Calculated properties

compound; symmetry; method; result; experiment
olivine-type Cd2GeO4; Pnma; HSEsol; "a 11.095 Å; unit cell dimension b 6.528 Å; c lattice constant 5.172 Å"; a = 11.12, b = 6.57, c = 5.19 Å (diffraction, on the paper's own axes)
NbNi3; Pmmn; BLYP; "a 4.328 Å; unit cell dimension b 5.188 Å; c lattice constant 4.615 Å"; a = 4.25, b = 5.11, c = 4.54 Å (diffraction, on the paper's own axes)
BaSm2ZnO5; Pnma; PBE; "a 12.648 Å; unit cell dimension b 5.847 Å; c lattice constant 7.278 Å"; a = 12.575, b = 5.804, c = 7.198 Å (diffraction, on the paper's own axes)
alpha-MoSi2; I4/mmm; PBE0; "a 3.189 Å; c lattice constant 7.797 Å"; a = 3.2, c = 7.88 Å (tetragonal)
SrMn2As2; P-3m1; vdW-DF3-opt2; "a 4.172 Å; c lattice constant 7.206 Å"; a = 4.296, c = 7.3 Å (trigonal CaAl2Si2-type, 300 K, hexagonal setting, powder XRD Rietveld)
rock-salt RbCl; Fm-3m; PBE0; a 6.655 Å; a = 6.55 Å
spinel Co2ZnO4; -; r2SCANh; a 8.038 Å; a = 8.047 Å (spinel)
rock-salt CaS; -; rVV10; a 5.698 Å; a = 5.695 Å (powder, 298 K)
Ho2Ba3P4S16; Pbcn; LAK; "a 19.446 Å; unit cell dimension b 10.400 Å; c lattice constant 12.780 Å"; a = 19.088, b = 10.248, c = 12.565 Å (293 K, diffraction, on the paper's own axes)
InLiS2; Pna2_1; HSEsol; "a 6.868 Å; unit cell dimension b 8.027 Å; c lattice constant 6.460 Å"; a = 6.887, b = 8.05, c = 6.474 Å (diffraction, on the paper's own axes)
α-V2O5; Pmmn; PBE; "a 3.566 Å; unit cell dimension b 11.506 Å; c lattice constant 4.902 Å"; a = 11.51, c = 4.37 Å (single crystal, on the paper's own axes)
Cr3Si; Pm-3n; OFR2; a 4.470 Å; a = 4.56 Å
Ba4NaSb3O12; Im-3m; r2SCAN+D4; a 8.278 Å; a = 8.221 Å (cubic)
Ag2GeS3; Cmc2_1; vdW-DF3-opt2; "a 11.735 Å; unit cell dimension b 7.003 Å; c lattice constant 6.499 Å"; a = 11.788, b = 7.075, c = 6.343 Å (300 K, synchrotron powder XRD, on the paper's own axes)
alpha-Cd3P2; -; HSE06+D3; "a 8.664 Å; c lattice constant 12.130 Å"; a = 8.77, c = 12.3 Å (D5_9 type)
SbAs; R3m; r2SCAN+rVV10; "a 4.056 Å; c lattice constant 10.891 Å"; a = 4.066, c = 10.889 Å (single crystal, 295 K, single-crystal X-ray diffraction)